Task: estimate the r²SCAN result for sodium cyanate (No. 160).
Answer: E_f -1.04 eV/atom
Experimentally, it has a formation enthalpy of -405 kJ/mol (298.15 K, critically evaluated thermochemical data).

Q: What does r2SCAN+rVV10 give for Cu2GaBS4 (No. 121)?
A: The total magnetic moment per atom is 0.00 μ_B/atom.

Task: estimate the r²SCAN result for Al8SiO14 (No. 26).
Answer: total magnetic moment per atom 0.00 μ_B/atom

Task: estimate the r2SCAN+rVV10 result for anti-Ruddlesden-Popper Ba4Sb2O (No. 139).
Answer: mean atomic volume 35.9 Å³/atom
In the lab, Ba4Sb2O (I4/mmm) shows a volume of 33.55 Å³/atom (diffraction).